Calculated properties

Compound & Symmetry & Case & experiment & Method & Calculated band gap [eV] \\
\hline
Na4Si3B3O12I & P-43n & - & - & DFT-HSE06 & 6.34 \\
triclinic Ba$_{7}$BiCu$_{4}$Ir$_{4}$O$_{24}$ & P1, triclinic & - & - & DFT-HSE06 & 1.01 \\
Al2SbAs & Pmn21 & - & - & DFT-HSE06 & 1.35 \\
orthorhombic GeOsS & Pmn2$_{1}$, orthorhombic & - & - & DFT-HSE06 & 1.53 \\
triclinic Cs$_{2}$TiP$_{4}$O$_{13}$ & P$\bar{1}$, triclinic & - & - & DFT-HSE06 & 4.53 \\
hexagonal NbV$_{26}$N$_{27}$ & P$\bar{6}$m2, hexagonal & - & - & DFT-r2SCAN & 0.00 \\
tetragonal Mg$_{5}$PdCd$_{4}$Si$_{10}$P$_{20}$ & I$\bar{4}$, tetragonal & - & - & DFT-HSE06 & 1.05 \\
rhombohedral TiTa(PO$_{4}$)$_{3}$ & R3c, rhombohedral & start: r²SCAN & - & GW (G0W0 from r²SCAN) & 5.77 \\
monoclinic Li$_{3}$TaO$_{4}$ & P2/c, monoclinic & - & Li3TaO4 (alloy, Fm-3m): band gap = 4.65 eV & DFT-HSE06 & 6.17 \\
K5Ba3Bi4Hf4O24 & P-43m & - & - & DFT (LDA) & 0.00 \\
W3Te2Se4 & Cmcm & - & - & r²SCAN+rVV10 & 0.87 \\
Ta3Co16 & P63/m & - & - & DFT-r2SCAN & 0.00 \\
orthorhombic GaGe$_{2}$Si$_{15}$Te$_{2}$ & Cmc2$_{1}$, orthorhombic & - & - & DFT-HSE06 & 0.95 \\
cubic Th$_{8}$N & Fm$\bar{3}$m, cubic & no spin & - & DFT-r2SCAN & 0.00 \\
spinel Li$_{2}$ZnMn$_{3}$O$_{8}$ & - & - & - & DFT-HSE06 & 3.54 \\
rhombohedral Ni$_{16}$Ag$_{3}$Cd$_{3}$As$_{7}$ & R3m, rhombohedral & - & - & DFT-r2SCAN & 0.00 \\